| formula | space group | system | method | remark | result | measured |
|---|---|---|---|---|---|---|
| Ta<sub>2</sub>O<sub>4</sub>S | C2/m | at a pressure of 1.5 GPa | PBEsol | - | volume 20.5 Å³ per atom | - |
| WMoGeSi<sub>3</sub> | P4mm | +3.6% biaxial strain parallel to (001), zero out-of-plane strain | PET-MAD-S 1.6 (machine-learned potential) | - | energy relative to the unstrained cell 48.11 meV/atom; mean in-plane stress, positive in tension 14.59 GPa | - |
| InBr | Cmcm | on the lattice of InI | r2SCAN | - | calculated smallest direct gap 2.148 eV | unstrained InBr (Cmcm): smallest direct gap = 2.33 eV (2 K, polarised reflection) |
| Mn<sub>2</sub>SeTe | P-6m2 | - | r2SCAN | - | largest spin moment on one atom 4.299 μB | - |
| ZnCdW<sub>2</sub>O<sub>8</sub> | P2 | uniaxially strained by +1.6% along [100] | r2SCAN | - | calculated band gap 3.37 eV | - |
| CuGaCd | Pmmm | -2.25% biaxial strain parallel to (001) | PBEsol | doubtful | energy relative to the unstrained cell 15.86 meV/atom; mean in-plane stress, positive in tension -5.482 GPa | - |
| TiW | Cmmm | - | EAM (force field) | without LO-TO splitting | highest zone-center phonon 285 cm⁻¹ | - |
| TiCrC<sub>2</sub> | P4/mmm | - | PBE | doubtful | lowest optical phonon at the zone centre (negative if imaginary) 224.1 cm⁻¹ | - |
| Ni<sub>6</sub>GeSi | P4/mmm | -2% biaxial strain parallel to (001) | LDA | doubtful: the average over energy may be far from the value at the Fermi level itself, and can even change the other way | density of states within about 0.2 eV of the Fermi level 0.443 states/eV per atom | - |
| InPbTe | R-3m | - | rev-vdW-DF2 | - | density of states within about 0.2 eV of the Fermi level 0.224 states/eV per atom | - |
| rock-salt ScN | Fm-3m | - | PET-MAD-S 1.6 (machine-learned potential) | without LO-TO splitting | highest zone-center phonon 365 cm⁻¹ | ScN (Fm-3m): highest zone-centre phonon = 340.7 cm⁻¹ (film, spectroscopic ellipsometry) |
| Zr<sub>4</sub>GeSb<sub>7</sub> | Pm | +1.6% biaxial strain parallel to (001) | PET-MAD-S 1.6 (machine-learned potential) | - | energy relative to the unstrained cell 6.056 meV/atom; mean in-plane stress, positive in tension 2.505 GPa | - |
| chrysoberyl (beryllium aluminate) | - | - | PBE | - | electron effective mass 0.41 electron masses | - |
| CaNiAs | I4<sub>1</sub>md | - | PBE | - | lattice constant a 4.091 Å; lattice constant c 41.73 Å | - |
| ScGaAl<sub>2</sub>N<sub>4</sub> | P-42m | - | HSEsol | - | calculated smallest direct gap 4.692 eV | - |
| Ag5AsBr2 | R-3m | P = 1.5 GPa | PBEsol | - | change in volume -2.951 % | - |
| w-boron nitride | - | uniaxially strained by +1% along [0001] | non-SCC DFTB (tight binding) | - | energy relative to the unstrained cell 1.320 meV/atom; uniaxial stress, positive in tension 6.508 GPa | - |
| molybdenum ditelluride | - | nanosheet | PBE | - | density of states within about 0.2 eV of the Fermi level 0.224 states/eV per atom | - |
| rock-salt magnesium selenide | - | - | PBE | - | mean electronic relative permittivity 6.618; long-wavelength refractive index (mean over directions) 2.572; birefringence (extraordinary less ordinary index) 0.000 | electronic permittivity = 5.9 (rock salt), refractive index = 2.48 (halite type, at 589 nm) |
| Cs2CuBiBr6 | P4/mmm | - | WC | - | formation energy -1.27 eV per atom | - |
| VWSi<sub>4</sub> | Cmmm | - | PBE | - | density of states within about 0.2 eV of the Fermi level 0.325 states/eV per atom | - |
| AgCrS2 | R3m | +2% biaxial strain in the (0001) plane | PBEsol | - | volume 17.9 Å³ per atom | unstrained AgCrS2 (R3m): volume = 18.11 Å³/atom (diffraction) |
| TaGeSi | I4mm | constrained to the WGeSi lattice | PBE | - | density of states at the Fermi level 0.266 states/eV per atom; mean Fermi velocity 8.206 10⁵ m/s | - |
| WSiC<sub>2</sub> | P3m1 | at a pressure of 16 GPa | PET-OMat-S (machine-learned potential) | - | volume 10.9 Å³ per atom | - |
| SiC2 | P-3m1 | +1% biaxial strain in the (0001) plane | optB86b-vdW | - | energy relative to the unstrained cell 3.177 meV/atom; mean in-plane stress, positive in tension 5.403 GPa | - |
| ZnAl2 | P-3m1 | -2% biaxial strain in the (0001) plane | r2SCAN | doubtful: the k-mesh, or the interpolation on it, may be too coarse | lowest optical phonon at the zone centre (negative if imaginary) 99.63 cm⁻¹ | - |
| PbGeC<sub>2</sub> | P-4m2 | under uniaxial strain of +2% in the [110] direction, other dimensions fixed | PBEsol | - | lowest optical phonon at the zone centre (negative if imaginary) 133.6 cm⁻¹ | - |
| In<sub>6</sub>P<sub>5</sub>As | C222 | - | LDA | doubtful: it includes the strain energy of another functional's geometry | formation energy -0.22 eV per atom | - |
| Zr<sub>4</sub>CoPt<sub>15</sub> | P4/mmm | - | PBE | - | lattice constant a 4.018 Å; lattice constant c 20.10 Å | - |
| silica | P1 | +2% biaxial strain parallel to (001), zero out-of-plane strain | LDA | doubtful | hole mass (harmonic mean over directions) 4.386 m_e | - |
| Ba<sub>3</sub>ZrNb<sub>2</sub>O<sub>9</sub> | Cmmm | - | r2SCAN | - | density of states within about 0.4 eV of the Fermi level 0.204 states/eV per atom | - |
| Na<sub>3</sub>Cl<sub>2</sub>Br | P-6m2 | +1.5% biaxial strain parallel to (0001) | PBEsol | without LO-TO splitting | highest zone-center phonon 235 cm⁻¹ | - |